Q: What does PET-OMAD-S (machine-learned potential) give for Sc2TiN in Immm?
A: The volume is 16.4 Å³ per atom.

Task: estimate the GGA-PBEsol result for Sc2Ir3Zn in P-3m1.
Answer: volume 15.2 Å³ per atom

Q: What does r2SCAN+SOC give for Ti3N4 in Pnma?
A: The volume is 10.0 Å³ per atom.

Q: What does r2SCAN+D3(BJ) give for Te4As3PI4 in P3m1?
A: The volume is 31.4 Å³ per atom.

Task: estimate the GGA-PBEsol result for LuScBiTe in P1.
Answer: volume 26.5 Å³ per atom

Q: What does PET-MAD-S 1.6+D3(BJ) (machine-learned potential) give for AtBr3 in Cmc2_1 (remark: doubtful: it relaxed to a cell whose proportions differ from the given one's by over 8%)?
A: The volume is 36.1 Å³ per atom.

Q: What does r2SCAN+rVV10 give for BaIr2Pd in R3m?
A: The volume is 22.9 Å³ per atom.

Task: estimate the GGA-PBEsol result for ordered Zn0.25Cd0.75SbP in P1.
Answer: volume 24.7 Å³ per atom

Task: estimate the GGA-PBEsol result for HgSbAs in R3m.
Answer: volume 26.1 Å³ per atom

Task: estimate the GGA-PBEsol result for zinc-blende BP ((110) in-plane biaxial strain of -3%).
Answer: volume 11.0 Å³ per atom
As measured, unstrained BP (F-43m) has a volume of 11.77 Å³/atom (diffraction).

Task: estimate the GGA-PBEsol result for LuFCl2 in C2/c (at 8 GPa).
Answer: volume 17.2 Å³ per atom

Q: What does r²SCAN give for C11b Ti2Pd ([100] axis strained uniaxially by -2.25%)?
A: The volume is 15.8 Å³ per atom.
In the lab, unstrained Ti2Pd (I4/mmm) shows a volume of 16.00 Å³/atom (diffraction).

Task: estimate the HSE result for Ti6N in P-31m.
Answer: volume 15.2 Å³ per atom

Task: estimate the BEEF-vdW result for ZrAlC2 in P4/mmm.
Answer: volume 11.8 Å³ per atom

Q: What does PET-MAD-S 1.6 (machine-learned potential) give for ZrSc3In2Al2 in I4mm?
A: The volume is 20.7 Å³ per atom.

Task: estimate the r²SCAN result for YLuV2Se8 in I-4.
Answer: volume 24.8 Å³ per atom